{"formula": "NiSi2", "sg": "Fm-3m", "case": "-1% biaxial strain in the (111) plane", "xc": "DFT (PBE)", "lowest optical phonon at the zone centre (negative if imaginary) [cm⁻¹]": 294.2}
{"formula": "manganese aluminum (MnAl)", "sg": "No. 123", "xc": "DFT (PBEsol)", "net magnetic moment [μB/atom]": 1.1}
{"formula": "TaSi₃C₂Ge₂", "sg": "No. 156", "xc": "GFN1-xTB (tight binding)", "density of states within about 0.2 eV of the Fermi level [states/eV per atom]": 0.501}
{"formula": "Sc₂PbS₄", "sg": "No. 62", "case": "+2.4% (001) biaxial strain, out-of-plane dimension fixed", "xc": "DFT (PBEsol)", "mean distance to the nearest neighbour [Å]": 2.629, "shortest distance from S to its first shell of neighbours [Å]": 2.542, "longest distance from S to its first shell of neighbours [Å]": 2.686}
{"formula": "copper gallium oxide (CuGaO₂)", "sg": "No. 36", "case": "at 10 gigapascals", "xc": "DFT (PBEsol)", "lattice constant a [Å]": 3.071, "lattice constant b [Å]": 5.858, "lattice constant c [Å]": 9.446, "density [g/cm³]": 6.460, "mean distance to the nearest neighbour [Å]": 1.850, "shortest distance from O to its first shell of neighbours [Å]": 1.814, "experiment": "CuGaO2 (R-3m) at ambient pressure: density 6.034 g/cm³ (X-ray)"}
{"formula": "FeCoNi", "sg": "No. 156", "xc": "DFT (r2SCAN)", "density of states within about 0.2 eV of the Fermi level [states/eV per atom]": 0.973, "mean Fermi velocity [10⁵ m/s]": 2.996, "spin polarisation near the Fermi level [%]": -72.75, "largest spin moment on one atom [μB]": 2.767}
{"formula": "BaCaTi₂O₆", "sg": "No. 123", "case": "uniaxial ε_[110] = +1.6%, ε⊥ = 0", "xc": "rigid-ion Morse (force field)", "energy relative to the unstrained cell [meV/atom]": 2.999, "uniaxial stress, positive in tension [GPa]": 4.871}
{"formula": "Ba₂TiSnO₆", "sg": "No. 225", "xc": "vdW-DF-C09", "remark": "doubtful", "hole mass (harmonic mean over directions) [m_e]": 1.116}
{"formula": "Mn₂Fe₂PdNi₃", "sg": "No. 47", "case": "-0.75% uniaxial strain parallel to [010]", "xc": "DFT (PBE)", "density of states within about 0.2 eV of the Fermi level [states/eV per atom]": 1.079, "spin polarisation near the Fermi level [%]": -50.36, "largest spin moment on one atom [μB]": 3.371, "energy relative to the unstrained cell [meV/atom]": 0.222, "uniaxial stress, positive in tension [GPa]": -0.698}
{"formula": "InGa3Se4", "sg": "P3m1", "xc": "PET-MAD-S 1.6+D3(BJ) (machine-learned potential)", "formation energy [eV/atom]": -0.7}
{"formula": "Sr₂TiSnO₆", "sg": "No. 123", "xc": "DFT (PBEsol)", "volume [Å³/atom]": 13}
{"formula": "Li2ScInO4", "sg": "I-4m2", "xc": "DFT (PBE)", "remark": "without LO-TO splitting", "highest zone-center phonon frequency [cm-1]": 563}
{"formula": "Na3AlP2", "sg": "C2/c", "case": "-4.5% biaxial strain in the (001) plane", "xc": "PET-OMat-S+D3(BJ) (machine-learned potential)", "volume [Å³/atom]": 20, "experiment": "unstrained Na3AlP2 (Ibam): volume 22.63 Å³/atom (diffraction)"}
{"formula": "Hg₄Zn₄S₃Te₅", "sg": "No. 156", "xc": "MACE-MPA-0 (machine-learned potential)", "volume [Å³/atom]": 30}
{"formula": "CsRbClI", "sg": "No. 99", "xc": "DFT (PBEsol)", "lowest optical phonon at the zone centre (negative if imaginary) [cm⁻¹]": 24.46, "mean electronic relative permittivity": 2.602, "long-wavelength refractive index (mean over directions)": 1.613, "birefringence (extraordinary less ordinary index)": -0.010}
{"formula": "cubic antiperovskite Cu₃PdN", "case": "+3% (110) biaxial strain, out-of-plane dimension fixed", "xc": "SevenNet-l3i5 (machine-learned potential)", "energy relative to the unstrained cell [meV/atom]": 21.82, "mean in-plane stress, positive in tension [GPa]": 9.296}
{"formula": "Al3GaO6", "sg": "R-3", "xc": "hybrid DFT (HSE06)", "remark": "doubtful: it includes the strain energy of another functional's geometry", "energy relative to the R3 order [meV/atom]": 0.942}
{"formula": "Mo₃InS₃", "sg": "No. 176", "xc": "DFT (PBE)", "remark": "doubtful: it includes the strain energy of another functional's geometry", "formation energy [eV/atom]": -0.5}
{"formula": "Nb5Cu4Si4", "sg": "I4/m", "case": "+0.5% biaxial strain in the (001) plane", "xc": "DFT (PBE)", "density of states within about 0.4 eV of the Fermi level [states/eV per atom]": 0.354, "energy relative to the unstrained cell [meV/atom]": 0.617, "mean in-plane stress, positive in tension [GPa]": 1.492}
{"formula": "purple plague (AuAl₂)", "sg": "No. 225", "xc": "DFT (PBEsol)", "density of states within about 0.2 eV of the Fermi level [states/eV per atom]": 0.301, "mean Fermi velocity [10⁵ m/s]": 10.96, "shear modulus (Hill average) [GPa]": 41.95, "Young's modulus (Hill average) [GPa]": 112.3, "elastic constant C11 [GPa]": 154.7, "elastic constant C12 [GPa]": 95.81}
{"formula": "ZrNb₂Mo₃N₆", "sg": "No. 156", "xc": "DFT (r2SCAN)", "volume [Å³/atom]": 11}
{"formula": "calcium carbonate (CaCO₃)", "sg": "No. 62", "case": "(001) plane strained biaxially by -0.8%", "xc": "DFT (LDA)", "mean electron effective mass [m_e]": 1.27}
{"formula": "HfZrNbN₃", "sg": "No. 156", "xc": "DFT (PBE)", "density of states within about 0.2 eV of the Fermi level [states/eV per atom]": 0.368}
{"formula": "TaNbCo3Ga", "sg": "P-6m2", "case": "-2.4% uniaxial strain along [0001]", "xc": "DFT (PBE)", "mean transverse strain [%]": 0.767}
{"formula": "CdIn₂HfO₆", "sg": "No. 187", "xc": "DFT (LDA)", "density of states within about 0.2 eV of the Fermi level [states/eV per atom]": 0.113}
{"formula": "MnAu₃B₂C₂", "sg": "No. 187", "xc": "DFT (PBEsol)", "remark": "doubtful: it includes the strain energy of another functional's geometry", "formation energy [eV/atom]": 1.0}
{"formula": "InCuO", "sg": "No. 111", "xc": "hybrid DFT (HSE06)", "computed band gap [eV]": 0.0}
{"formula": "1T-HfS2", "sg": "P-3m1", "case": "-1% uniaxial strain along [1-100]", "xc": "GW (G0W0 from LDA)", "computed band gap [eV]": 1.8, "experiment": "unstrained HfS2 (1T layered, P-3m1): band gap 2.0 eV"}
{"formula": "AgScF₄", "sg": "No. 166", "xc": "SevenNet-l3i5 (machine-learned potential)", "remark": "without LO-TO splitting", "highest zone-center phonon frequency [cm-1]": 456}
{"formula": "Na4PNBr2", "sg": "P3m1", "case": "on the lattice of Na4PNCl2", "xc": "DFT (PBE)", "mean distance to the nearest neighbour [Å]": 2.509, "mean distance from the Br site to its 6 nearest neighbours [Å]": 2.934}
{"formula": "Co3Ni3Sb2", "sg": "P4mm", "xc": "SCAN", "net magnetic moment [μB/atom]": 0.5}
{"formula": "Al₅InN₆", "sg": "No. 164", "xc": "GW (G0W0 from PBEsol)", "computed smallest direct gap [eV]": 4.874}